Simulation summary

* NbK3O8 (I-42m), sodium-for-potassium substitution (8-fold site), 1 in 12: r2SCAN lattice constant a 6.786 Å, lattice constant c 7.676 Å, mean distance from the doped site to its 8 nearest neighbours 2.685 Å, change in volume per atom -1.743 %
* HfGeSi4N8 (I-4): PBEsol lattice constant a 6.738 Å, lattice constant c 6.600 Å
* VS2 (P-3m1): PBE+D3(BJ) lattice constant a 3.138 Å, lattice constant c 5.610 Å, density 3.993 g/cm³, mean distance to the nearest neighbour 2.331 Å, mean spacing of the layers 5.610 Å [experimental value: a = 3.23 Å]
* Co3Ti3Ge2Si (P3), aluminum-for-germanium substitution (next to 6 Co and 3 Ti), 1 in 6: r2SCAN lattice constant a 6.039 Å, lattice constant c 3.779 Å, mean distance from the doped site to its 9 nearest neighbours 2.499 Å, change in volume per atom 0.205 %
* CuCo5 (P-62m), nickel-for-copper substitution, 16.7% Ni: PBEsol lattice constant a 4.261 Å, lattice constant c 3.996 Å, mean distance from the doped site to its 12 nearest neighbours 2.445 Å, change in volume per atom -0.199 %
* YLuF6 (P2/m), Zr substituting for Y, 1 in 4: PBEsol lattice constant a 4.253 Å, lattice constant b 3.855 Å, lattice constant c 6.648 Å, mean distance from the doped site to its 8 nearest neighbours 2.217 Å, change in volume per atom -1.097 %
* Ti2CrN3 (C2/m): PBE lattice constant a 5.168 Å, lattice constant b 8.886 Å, lattice constant c 2.986 Å, density 5.629 g/cm³, mean distance to the nearest neighbour 2.079 Å, mean distance from Cr to its 6 nearest neighbours 2.095 Å
* ordered W0.25Mo0.75S0.25Se1.75 (P3m1), chromium-for-molybdenum substitution (site 1 of 3), 1 in 9: rev-vdW-DF2 (remark: doubtful) lattice constant a 3.278 Å, lattice constant c 25.86 Å, mean distance from the doped site to its 6 nearest neighbours 2.405 Å, change in volume per atom -0.705 %
* ordered Mo0.5W0.5S2 (C2/m): PBE+D3(BJ) lattice constant a 24.83 Å, lattice constant b 3.153 Å, lattice constant c 5.461 Å, density 6.498 g/cm³, mean distance to the nearest neighbour 2.402 Å, β of the conventional cell 102.7 °
* ordered Cd0.25Zn0.75O (Amm2): PBE lattice constant a 3.350 Å, lattice constant b 8.008 Å, lattice constant c 8.409 Å, density 5.485 g/cm³, mean distance to the nearest neighbour 2.013 Å, mean distance from Cd to its 4 nearest neighbours 2.200 Å
* cubic BaZrO3 (Pm-3m): PBEsol lattice constant a 4.181 Å [experimental value: a = 4.19 Å]
* RuMnO4 (Cmmm): PBE (remark: doubtful) lattice constant a 6.353 Å, lattice constant b 6.436 Å, lattice constant c 2.968 Å, density 6.022 g/cm³, mean distance to the nearest neighbour 1.921 Å, shortest distance between two atoms 1.909 Å
* TaMoC2 (P-6m2), N substituting for C, 1 in 24: r2SCAN lattice constant a 2.970 Å, lattice constant c 5.689 Å, mean distance from the doped site to its 6 nearest neighbours 2.229 Å, change in volume per atom -0.244 %
* TiLaRbO4 (I4mm), phosphorus-for-oxygen substitution (5-fold site), 1 in 20: PBEsol lattice constant a 3.878 Å, lattice constant c 14.78 Å, mean distance from the doped site to its nearest neighbour 2.622 Å, change in volume per atom -2.044 %
* hexagonal close-packed Mg: PBEsol lattice constant a 3.175 Å, lattice constant c 5.153 Å, density 1.794 g/cm³, mean distance to the nearest neighbour 3.162 Å, mean distance from Mg to its 12 nearest neighbours 3.169 Å [experimental value: a = 3.21, c = 5.21 Å (cph), density 1.74 g/cm³ (cast)]
* W3MoGeSi7 (Amm2): PBE lattice constant a 3.241 Å, lattice constant b 6.488 Å, lattice constant c 15.83 Å
* ordered Hf0.75Zr0.25O2 (I-42m), silicon-for-hafnium substitution (site 2 of 2), 1 in 6: r2SCAN lattice constant a 5.006 Å, lattice constant c 10.44 Å, mean distance from the doped site to its 4 nearest neighbours 1.677 Å, change in volume per atom -1.180 %
* B3As2Sb (P3m1): r2SCAN lattice constant a 3.502 Å, lattice constant c 8.587 Å, density 5.537 g/cm³, mean distance to the nearest neighbour 2.095 Å, shortest distance between two atoms 2.053 Å
* NbTa5N3 (Cm), phosphorus-for-nitrogen substitution (site 2 of 2), 1 in 9: r2SCAN lattice constant a 5.351 Å, lattice constant b 9.311 Å, lattice constant c 4.988 Å, mean distance from the doped site to its 6 nearest neighbours 2.319 Å, change in volume per atom 3.717 %
* Mo3B2 (P4/mbm): PBE lattice constant a 6.024 Å, lattice constant c 3.161 Å, density 8.961 g/cm³, mean distance to the nearest neighbour 2.199 Å, shortest distance between two atoms 1.920 Å [experimental value: a = 6.002, c = 3.146 Å (D5a, tetragonal), density 9.08 g/cm³ (X-ray density from lattice constants)]
* CuPt-ordered Al0.5Ga0.5As: PBE lattice constant a 4.060 Å, lattice constant c 19.88 Å
* Ga5InN6 (R3), phosphorus-for-nitrogen substitution (site 2 of 4), 1 in 12: PBE lattice constant a 5.777 Å, lattice constant c 16.25 Å, mean distance from the doped site to its 4 nearest neighbours 2.306 Å, change in volume per atom 5.066 %
* GaAl2N3 (P3m1), Sc substituting for Al (site 3 of 4), 1 in 16: PBEsol lattice constant a 3.152 Å, lattice constant c 15.22 Å, mean distance from the doped site to its 4 nearest neighbours 2.034 Å, change in volume per atom 1.380 %
* HfVO4 (I41md): PBE lattice constant a 6.683 Å, lattice constant c 6.132 Å, density 7.118 g/cm³, mean distance to the nearest neighbour 1.952 Å, shortest distance between two atoms 1.915 Å